We ran optB88-vdW on wurtzite aluminum monophosphide(10-10) (10.0 Å film) and found that its electron affinity is 4.05 eV.
We ran PBE on Nb_Hf (site 1 of 2) in HfSiC2 (Cm) (under -1.5% of biaxial strain in the (11-20) plane (on the ordered crystal's own axes), 1 in 8) and found that its net spin moment of the cell is 1 μB and its largest spin moment on one atom is 0.082 μB.
We ran PBE on ilmenite-type zinc tin trioxide and found that its formation energy is -1.51 eV per atom.
We ran PBE on the (001) surface of YSc2N3 (Cmcm) (11.7 Å film) and found that its ionization energy is 3.36 eV.
When HfSnS4 (Pc) is calculated with PBEsol, the hole mass (harmonic mean over directions) is 0.510 m_e, the shear modulus (Hill average) is 40.21 GPa, the Young's modulus (Hill average) is 104.6 GPa, the Poisson's ratio (Hill average) is 0.301 and the longitudinal speed of sound in a polycrystal is 4.883 km/s.
When Ti3TaSi8 (Cm) is calculated with PBEsol, the density of states within about 0.4 eV of the Fermi level is 0.336 states/eV per atom.
When zinc-blende indium monoarsenide (F-43m) is calculated with PBE+D3(BJ), the volume is 28.6 Å³ per atom. Experiment gives it a volume of 27.79 Å³/atom (diffraction).
When Ag_Ge in tetragonal germanium(IV) oxide (under -2% of biaxial strain in the (001) plane, 1 in 8) is calculated with PBE, the lattice constant a is 4.396 Å, the lattice constant c is 3.011 Å, the mean distance from the doped site to its 6 nearest neighbours is 2.026 Å and the change in volume per atom is 2.081 %.
We ran r2SCAN+rVV10 on neutral V_Se (next to 1 Cd and 3 Zn) in Cd2ZnSe2Te (Cm) (36-atom cell, from the pure elements) (remark: doubtful: it includes the strain energy of another functional's geometry) and found that its formation energy is 3.14 eV.
When Cd3SSeTe(1 0 0) (Imm2) (8.9 Å film) is calculated with MACE-MPA-0 (machine-learned potential), the surface energy is 0.22 J/m².
When a freestanding sheet of BiSbSe3 (R3m) (2 layers) is calculated with r2SCAN+rVV10 (remark: doubtful), the ionization energy is 5.62 eV.
When a (001)-oriented slab of titanium(IV) oxide (TiO2) (about 9 Å thick, with Se for the outermost O) is calculated with PBEsol, the ionization energy is 6.66 eV.
We ran PBE on MoPH(11-20) (P-6m2) (4.5 Å film) and found that its density of states within about 0.2 eV of the Fermi level is 0.397 states/eV per atom.
When O_N (next to 3 Ge) in Ge3Si3N8 (P-6) (6.25% O) is calculated with mBJ, the calculated widest gap near the Fermi level is 3.776 eV and the calculated gap between filled and empty levels is 0.000 eV.
When neutral Zr_Hf (site 3 of 3) in Hf3ZrCN3 (R3m) (32-atom cell, from the pure elements) is calculated with PET-OMat-S (machine-learned potential), the formation energy is 0.08 eV.
When ZrMoN2 (P-6m2) is calculated with PET-OMat-S (machine-learned potential), the bulk modulus is 265 GPa.
When SnSi2CGe2(11-20) (P3m1) (7.6 Å film) is calculated with PBEsol (remark: doubtful), the work function is 4.62 eV.
We ran revTPSS on Sn_In in tetragonal thallium indium selenide (1 in 8) and found that its calculated widest gap near the Fermi level is 0.476 eV and its calculated gap between filled and empty levels is 0.000 eV. When undoped TlInSe2 (I4/mcm) is measured, the band gap is 1.12 eV (thermal gap from electrical transport).
When NiAs-type nickel monotelluride(11-20) (6.0 Å film) is calculated with PBEsol, the mean distance to the nearest neighbour is 2.506 Å, the distance between the film's outermost nuclei is 4.033 Å and the shortest distance between two atoms is 2.480 Å.
We ran PBEsol on La_Zr in hafnium zirconate (HfZrO4) (Pban) (1 in 4) and found that its net spin moment of the cell is 0.965 μB and its largest spin moment on one atom is 0.075 μB.
We ran WC on Al_Si in MoCoSi (F-43m) (12.5% Al) (remark: doubtful: the average over energy may be far from the value at the Fermi level itself, and can even change the other way) and found that its density of states within about 0.4 eV of the Fermi level is 0.987 states/eV per atom and its spin polarisation near the Fermi level is 25.32 %.
When barium metagermanate (BaGeO3) (P63/mmc) is calculated with SevenNet-0 (machine-learned potential), the formation energy is -2.21 eV per atom.
When Ga_Si in FeSi-type ruthenium monosilicide (P213) (1 in 16) is calculated with PBEsol, the lattice constant a is 4.696 Å, the mean distance from the doped site to its 13 nearest neighbours is 2.719 Å and the change in volume per atom is 0.497 %.
When neutral Cu_i in BiSb5Se3Te6 (Cm) (45-atom cell, from the pure elements) is calculated with r2SCAN+D4 (remark: doubtful: it includes the strain energy of another functional's geometry), the formation energy is 1.20 eV.
When the (11-20) surface of InAlP2 (R3m) (8.0 Å film) is calculated with HSE06, the electron affinity is 3.84 eV.
When cadmium metastannate (CdSnO3) (R32) is calculated with PBEsol, the lattice constant a is 5.560 Å and the lattice constant c is 14.37 Å.
We ran PBE on In2AlPAs2(0 1 0) (Cm) (8.3 Å film) and found that its surface energy is 0.56 J/m².
When wurtzite zinc monoxide(10-10) (P63mc) (8.5 Å film) is calculated with PBE+D3 (remark: doubtful: it includes the strain energy of another functional's geometry), the surface energy is 1.11 J/m².
When ScAlN2(11-20) (P3m1) (5.0 Å film) is calculated with PBEsol, the electron affinity is 2.60 eV.
We ran PBE0@PBE on α-quartz silicon(IV) oxide(0001) (9.1 Å film) and found that its ionization energy is 10.16 eV. Measurements on SiO2 (amorphous) find an ionisation energy of 9.4 eV.
When Hf3VN4 (Cmmm) is calculated with r2SCAN, the calculated band gap is 0.00 eV.
When the (110) surface of Cd2ZnTe3 (Cmc21) (8.8 Å film) is calculated with RPBE, the calculated smallest direct gap is 1.922 eV.